Simulation summary

At the PET-OMat-S (machine-learned potential) level, the (11-20) FeNaH3 surface (space group P6_3/mmc, #194) (7.5-Å-thick slab) shows a surface energy of 0.34 J/m2.
At the EV93 level, Li4Hf3TiRh4Pb4 (space group P-43m) shows a birefringence (extraordinary less ordinary index) of 0.000.
According to rMS-RPBEl, PtIrTiMg (space group I-4m2, #119) has a density of states within about 0.2 eV of the Fermi level of 0.277 states/eV per atom and a mean Fermi velocity of 6.603 10⁵ m/s.
At the PET-OMat-S (machine-learned potential) level, ordered Ga0.6Al0.4P0.8Sb0.2 (space group Imm2, #44) shows a bulk modulus of 69 GPa.
According to r2SCAN+D3(BJ), a nanosheet of ordered GaSe0.5S0.5 (space group R3m, #160) (2-layer slab) has a mean distance to the nearest neighbour of 2.393 Å, a height between the outermost atoms of 12.59 Å and a mean spacing of the layers of 7.921 Å.
At the rVV10 level, a nanosheet of Sn2CaS5 (space group Pmmn, #59) (3-layer slab) shows a cleavage energy of 0.31 J/m2.
At the hybrid DFT (HSE06) level, the point defect Si_P (site 1 of 6) in ordered In0.5Al0.5P (space group Pm, #6) (substitution level 1/12) shows a calculated widest gap near the Fermi level of 1.432 eV and a calculated gap between filled and empty levels of 0.000 eV. Experimentally, In0.5Al0.5P (zincblende random alloy, F-43m) has a smallest direct gap of 2.6 eV (film, low-temperature optical absorption).
At the DFT (LDA) level, the (100) SrTeF6 surface (space group C2/m, #12) (4.5-Å-thick slab) shows an ionization energy of 7.02 eV.
At the PBEsol+DMFT level, ZrCrCN (space group R3m, #160) (remark: not the ground state) shows a largest lasting moment of a d shell in the paramagnet of 2.348 μB and a largest instantaneous moment of a d shell of 2.781 μB.
According to DFT (PBEsol), the point defect v_Nb× (site 4 of 4) in Nb2TaP3 (space group Cm, #8) (48-atom supercell, referenced to the pure elements) (remark: doubtful: it relaxed to a cell whose proportions differ from the given one's by over 8%) has a defect formation energy of 4.80 eV.
At the HISS level, the (100) PbKF2Br surface (space group Cmcm, #63) (11.9-Å-thick slab) shows an electron affinity of 1.91 eV.
At the DFT (r2SCAN) level, CrSi2 (space group Fddd, #70) shows a lattice constant a of 4.350 Å, a lattice constant b of 7.592 Å and a lattice constant c of 8.413 Å.
According to HSE06+BSE, a nanosheet of GeTe (space group P3m1, #156) (2-layer slab) has a binding energy of the lowest direct exciton of 0.370 eV and an energy of the lowest bright exciton of 1.604 eV.
According to DFT (r2SCAN), a neutral Al vacancy in SrAl2As2 (space group P63/mmc) (40-atom cell) has a largest spin moment on one atom of 0.033 μB.
According to hybrid DFT (HSE06), a neutral Y vacancy in Y2ZnAl (space group P4/mmm) (32-atom cell) has a density of states within about 0.4 eV of the Fermi level of 0.540 states/eV per atom.
According to DFT (r2SCAN), the point defect Ca_La in Al6CuLa2Si4 (space group R-3m, #166) (substitution level 1/8) has a density of states within about 0.4 eV of the Fermi level of 0.249 states/eV per atom.
According to DFT (PBEsol), a neutral Cs vacancy in CsH (space group P63/mmc) (36-atom cell, Cs-rich) has a defect formation energy of 2.55 eV.
According to hybrid DFT (HSE06), Cu2Ge3O8 (space group C2/m, #12) (remark: not the ground state) has an energy of formation of -1.35 eV/atom.
At the SevenNet-l3i5+D3(BJ) (machine-learned potential) level, a neutral Ta interstitial in La2TaN3O (space group Immm) (35-atom cell, from the pure elements) shows a defect formation energy of 2.82 eV.
At the DFT (PBEsol) level, RhMoZr6 (space group I4/mmm, #139) shows a bulk modulus of 121 GPa.
At the PBEsol+D3(BJ) level, the (010) CdCa2Sb2 surface (space group Cmc2_1, #36) (8.6-Å-thick slab) shows a calculated band gap of 0.47 eV.
According to DFT (r2SCAN), a neutral Cd vacancy in MgCd2Se3 (space group Imm2) (30-atom cell) has a mean outward shift of the defect site's first shell of neighbours of -0.107 Å and a largest shift of a host atom of 0.197 Å.
At the r2SCAN+rVV10 level, the (101) Sc4La2Ge3O2 surface (space group I4/mmm, #139) (8.4-Å-thick slab) shows a density of states within about 0.2 eV of the Fermi level of 0.600 states/eV per atom.
At the rev-vdW-DF2 level, Au2Pd3Ca (space group P6/mmm, #191) shows a density of states within about 0.4 eV of the Fermi level of 0.583 states/eV per atom.